{"formula": "tetragonal OsTh3C3", "sg": "P4/mmm, no. 123", "xc": "r2SCAN", "V/N [Å³ per atom]": 18.8}
{"formula": "spinel Sc2MgS4", "xc": "r2SCAN", "K0 [GPa]": 76}
{"formula": "orthorhombic Al2Th2C3(031) slab", "sg": "Pnnm, no. 58", "xc": "r2SCAN", "VBM depth below vacuum [eV]": 3.00}
{"formula": "B2 NiMn", "case": "double counting: fixed, kelvin: 600", "xc": "r2SCAN+DMFT at 600 K with a fixed double counting", "magnetic-ion share of the DMFT DOS at the gap edge where that share is smaller (0 if gapless or if a wide band sets the gap) [%]": 0.00}
{"formula": "rhombohedral AlZnAsS", "sg": "R3m, no. 160", "xc": "a fit to the RPA's screening (on r2SCAN's bands)", "range-separation parameter of the model dielectric function [Å⁻¹]": 1.22}
{"formula": "SrZn2", "sg": "Imma", "xc": "the RPA on formation and cohesion (on r2SCAN's orbitals)", "E_coh (RPA) [eV per atom]": 1.46, "formation energy from exact exchange plus RPA correlation (EXX+RPA) [eV per atom]": -0.214}
{"formula": "tetragonal MnMo2B2(210) slab", "sg": "P4/mbm, no. 127", "xc": "r2SCAN", "surface energy γ [J/m²]": 3.23}
{"formula": "cubic BeHg3Te4", "sg": "P-43m, no. 215", "xc": "HSE06", "computed band-gap energy [eV]": 0.93}
{"formula": "orthorhombic FeMnB3", "sg": "Cmcm, no. 63", "xc": "r2SCAN", "V/N [Å³ per atom]": 7.9}
{"formula": "orthorhombic VLiCs2O4", "sg": "Cmc2_1, no. 36", "xc": "HSE06", "computed band-gap energy [eV]": 5.63, "measured": "band gap 3.7 eV (orthorhombic Cmc21, powder, UV-vis-NIR diffuse reflectance)"}
{"formula": "Ti4AlC3", "sg": "P63/mmc", "case": "(10-11) surface", "xc": "r2SCAN", "surface energy γ [J/m²]": 2.32}
{"formula": "Gd3Co2Ge4", "sg": "C2/m", "case": "(20-1) surface", "xc": "r2SCAN", "surface energy γ [J/m²]": 1.19}